DFT results

We ran HSE06 hybrid DFT on Rb6Cu3Mn2TaSe4S8 [Fddd] and found that its calculated smallest direct gap is 0.83 eV and its calculated band gap in the presence of spin-orbit coupling is 0.80 eV.
When cristobalite-type GeO₂ [P4₁2₁2] is calculated with r2SCAN meta-GGA, the calculated smallest direct gap is 4.20 eV. Measurements on GeO2 (rutile, P42/mnm) find a band gap of 4.68 eV (10 K, optical absorption).
We ran r2SCAN meta-GGA on tetragonal NiLiSi [P4/nmm] and found that its E_form is -0.4 eV atom⁻¹.
We ran r²SCANh on triclinic Ge₆Si₆AsS₂₆ [P1] and found that its volume per atom is 23 Å³ per atom.
We ran r2SCAN meta-GGA on Ba3Mo2O6N2 [R-3m] and found that its bulk elastic modulus is 75 GPa.
We ran DFT (PBEsol) on hexagonal Co₃ScB₂(202̄1) [P6/mmm] (spin polarisation off) and found that its surface energy σ is 2.8 J/m².
When InPaN2 [R3m] is calculated with HSE06 hybrid DFT, the calculated smallest direct gap is 1.68 eV and the calculated band gap in the presence of spin-orbit coupling is 1.55 eV.
We ran r2SCAN meta-GGA on orthorhombic OsCa₁₅O₁₆ [Cmcm] and found that its theoretical density is 4.06 g/cm³, its energy relative to the most stable decomposition products is 93 meV per atom and its cohesive energy (E_coh) is 5.64 eV atom⁻¹.
When rhombohedral CsSbO₃ [R3̄] is calculated with r²SCAN+rVV10, the theoretical density is 5.43 g/cm³, the energy relative to the most stable decomposition products is 0 meV per atom and the cohesive energy (E_coh) is 4.19 eV atom⁻¹.
We ran DFT (PBEsol) on tetragonal Zr₈Ga₃Si₅Te₈ [P4̄m2] and found that its bulk elastic modulus is 102 GPa.
When chalcopyrite ZnGeAs₂(101) is calculated with r2SCAN meta-GGA, the surface energy σ is 0.8 J/m².
We ran r²SCAN+rVV10 on tetragonal ReW₃BaN₅ [P4mm] and found that its E_form is -0.6 eV atom⁻¹.